First-principles data

We ran rev-vdW-DF2 on Ga2SeS (R3m) (remark: without LO-TO splitting) and found that its highest zone-center phonon frequency is 327 cm-1. As measured, GaSe0.5S0.5 (alloy, layered hexagonal, P63/mmc) has a highest zone-centre phonon of 340 cm⁻¹ (Raman spectroscopy).
When ScAlN2 (P3m1) (+1.6% biaxial strain in the (0001) plane) is calculated with SevenNet-l3i5 (machine-learned potential) (remark: without LO-TO splitting), the highest zone-center phonon frequency is 679 cm-1.
We ran PET-OMAD-S (machine-learned potential) on RbYS2 (#166) (remark: without LO-TO splitting) and found that its highest zone-center phonon frequency is 265 cm-1.
When RuCuAl2 (#123) is calculated with PET-OMat-S (machine-learned potential) (remark: without LO-TO splitting), the highest zone-center phonon frequency is 413 cm-1.